SmCo2N2 (I4/mmm) | r2SCAN | heat of formation -0.30 eV atom⁻¹
La<sub>2</sub>CuSi<sub>3</sub> (P-6m2) | r2SCAN | heat of formation -0.71 eV atom⁻¹
MgBeGeSe<sub>4</sub> (I-4) | r2SCAN+rVV10 | heat of formation -0.78 eV atom⁻¹
C54 NbSi<sub>2</sub> (Fddd) | PBEsol | heat of formation -0.63 eV atom⁻¹; vs observed: NbSi2 (P6222): formation enthalpy -161 kJ/mol (give or take 0.017, at 298 K)
ZrICl (C2/m) | r2SCAN | heat of formation -1.48 eV atom⁻¹
CaBC<sub>5</sub> (C2) | r2SCAN | heat of formation -0.22 eV atom⁻¹
Hg<sub>2</sub>Cd (I4/mmm) | r2SCAN+rVV10 | heat of formation -0.01 eV atom⁻¹
RbYS<sub>2</sub> (R-3m) | r2SCAN | heat of formation -2.16 eV atom⁻¹